Computed values

According to r2SCAN+rVV10, a Pb-on-Al substitution (next to 9 Al, 2 Mo and 3 Ru) in MoRuAl4 (Cmmm) (1-in-24 replacement) (remark: doubtful: it includes the strain energy of another functional's geometry) has a substitution energy E_sub of 1.94 eV.
At the DFT (PBEsol) level, the (11-20) surface of Cd2Zn3S3Te2 (R3m) (thickness t = 6.1 Å) shows a γ_surf of 0.27 J/m2.
According to PBE+D3(BJ), a neutral S-on-Pt antisite (site 2 of 2) in Pt3S2Se4 (C2/m) (27-atom cell) has an average displacement of first-nearest-neighbor atoms away from the defect site of 0.142 angstrom and a maximum atomic displacement in the host lattice of 0.232 angstrom.
At the DFT-LDA level, the (11-20) surface of ordered GaP0.5As0.5 (P3m1) (thickness t = 5.9 Å) shows a calculated electronic band gap of 0.85 eV. Experiment gives bulk GaP0.5As0.5 (alloy, F-43m) a band gap of 2.0 eV (300 K).